QSGW with the vertex predicts that Ba<sub>4</sub>Al<sub>6</sub>O<sub>12</sub>(O<sub>2</sub>) (R3m) has a band gap by QSGW with the vertex of 6.99 eV and a least direct gap by QSGW with the vertex of 6.99 eV. QSGW with the vertex predicts that MgGa<sub>2</sub>TeSe<sub>3</sub> (P1) has a band gap by QSGW with the vertex of 3.15 eV and a least direct gap by QSGW with the vertex of 3.15 eV. Experiment gives GeO2 (P42/mnm) an optical gap of 5.35 eV (rutile, direct-allowed transition) and a band gap of 4.6 eV (rutile). QSGW with the vertex gives rutile GeO<sub>2</sub> a band gap by QSGW with the vertex of 5.19 eV and a least direct gap by QSGW with the vertex of 5.19 eV. When GaSb (F-43m) is measured, the band gap is 0.73 eV (zinc blende, 300 K, direct) and the band gap is 0.75 eV (zincblende, 300 K, direct). QSGW with the vertex predicts that zinc-blende GaSb (F-43m) has a band gap by QSGW with the vertex of 0.89 eV and a least direct gap by QSGW with the vertex of 0.89 eV. Experiment gives Ga2Se3 (Cc) a band gap of 1.98 eV (β, 300 K, electrical) and a band gap of 2.28 eV (optical absorption edge). QSGW with the vertex gives beta-Ga2Se3 (Cc) a band gap by QSGW with the vertex of 2.66 eV and a least direct gap by QSGW with the vertex of 2.66 eV. QSGW with the vertex predicts that chalcopyrite ZnSiSb<sub>2</sub> has a band gap by QSGW with the vertex of 1.27 eV and a least direct gap by QSGW with the vertex of 1.42 eV. QSGW with the vertex gives Ba<sub>5</sub>Sn<sub>4</sub>O<sub>13</sub> (I4/mmm) a band gap by QSGW with the vertex of 4.34 eV and a least direct gap by QSGW with the vertex of 4.62 eV. QSGW with the vertex gives In2(CN2)3 (R-3c) a band gap by QSGW with the vertex of 4.88 eV and a least direct gap by QSGW with the vertex of 4.88 eV.